Calculated properties

r²SCAN run on KSr₇Al₄Nb₄O₂₄ (P4̄3m, cubic) finished: V/N = 11.8 Å³/atom
r²SCAN+D4 run on ThPaSe₄ (thorium protactinium selenide) (P2/m, monoclinic), NSP calculation finished: V/N = 32.4 Å³/atom
r²SCAN run on NaSr2Y(CN2)4 (P-1) finished: V/N = 14.9 Å³/atom
r²SCAN run on CaAuAs (P63/mmc) finished: V/N = 22.4 Å³/atom
r²SCAN run on Ga₁₀As₁₃I₃ (Pm3̄, cubic) finished: V/N = 23.7 Å³/atom
r²SCAN+rVV10 run on CaBe₂As₂ (calcium beryllium arsenide) (Pnma, orthorhombic) finished: V/N = 17.0 Å³/atom
r²SCAN+rVV10 run on BaAuInS₃ (barium gold indium sulfide) (Cmcm, orthorhombic) finished: V/N = 25.0 Å³/atom
r²SCAN run on Y4Ni2GaGe4 (C2/m) finished: V/N = 19.3 Å³/atom
r²SCAN run on Ge(CN2)2 (P-4n2) finished: V/N = 16.4 Å³/atom
r²SCAN+rVV10 run on SrLu₂Se₄ (strontium lutetium selenide) (Pnma, orthorhombic) finished: V/N = 26.3 Å³/atom
r²SCAN run on HfTaO₃N (P2₁/c, monoclinic) finished: V/N = 11.1 Å³/atom
r²SCAN run on Mn8CoNi3Al4 (P-43m) finished: V/N = 12.8 Å³/atom
HSEsol run on ordered BeGe₀.₅Si₃.₅O₉ (P1, triclinic) finished: V/N = 11.9 Å³/atom
r²SCAN run on Co₃Ni₂Te (cobalt nickel telluride) (P6₃/m, hexagonal) finished: V/N = 13.6 Å³/atom
r²SCAN+rVV10 run on pseudowollastonite-type strontium germanate finished: V/N = 15.8 Å³/atom [observed: volume 15.91 Å³/atom (293 K, diffraction)]
r²SCAN run on CuTi₂₇N₂₁ (copper titanium nitride) (Cm, monoclinic) finished: V/N = 10.6 Å³/atom
r²SCAN run on La-Ru-Ir compound La₁₂RuIr₆ (R3̄, rhombohedral) finished: V/N = 30.4 Å³/atom
r²SCAN run on La₈Bi₇IO₃₂ (P1, triclinic) finished: V/N = 14.9 Å³/atom
r²SCAN run on LiPa₂TaO₈ (lithium protactinium tantalum oxide) (C222₁, orthorhombic) finished: V/N = 13.8 Å³/atom
r²SCAN run on CaSc22TcSe24S24 (P1) finished: V/N = 21.7 Å³/atom
r²SCAN run on L12 Pt₃Pb (Pm3̄m, cubic) finished: V/N = 17.1 Å³/atom [observed: volume 16.71 Å³/atom (diffraction)]
r²SCAN run on V₉Hg₂B₁₆ (vanadium mercury boride) (R3̄m, rhombohedral), NSP calculation finished: V/N = 8.9 Å³/atom
GGA-PBEsol run on PbCu₁₆Be₇Ge₈Te₃₂ (P4̄, tetragonal) finished: V/N = 25.6 Å³/atom
r²SCAN run on Mn-Rh-Ga compound MnRh₃Ga₄ (I4/mmm, tetragonal) finished: V/N = 13.7 Å³/atom
r²SCAN run on BaIr₂Ga₄Ge (barium iridium gallium germanide) (I4/mcm, tetragonal) finished: V/N = 22.4 Å³/atom
r²SCAN run on chalcopyrite CuGaSe2 (I-42d) finished: V/N = 21.8 Å³/atom [observed: volume 21.76 Å³/atom (293 K, diffraction)]
r²SCAN run on BaTi₃₀Mo₆N₃₉ (barium titanium molybdenum nitride) (P3̄1m, trigonal) finished: V/N = 10.2 Å³/atom
r²SCAN+rVV10 run on Cs₂AsTe₃ (P2₁/c, monoclinic) finished: V/N = 42.1 Å³/atom
r²SCAN run on Ni3PtSi4 (P21/m) finished: V/N = 12.7 Å³/atom
HSE run on K₂Mg₂Se₂S (I4̄m2, tetragonal) finished: V/N = 26.9 Å³/atom
r²SCAN+rVV10 run on Ba-Mn-Cu compound Ba₂MnCu₂ (P3̄m1, trigonal) finished: V/N = 31.0 Å³/atom
r²SCAN run on calcium magnesium nitride (CaMg₂N₂) (P3̄m1, trigonal) finished: V/N = 13.1 Å³/atom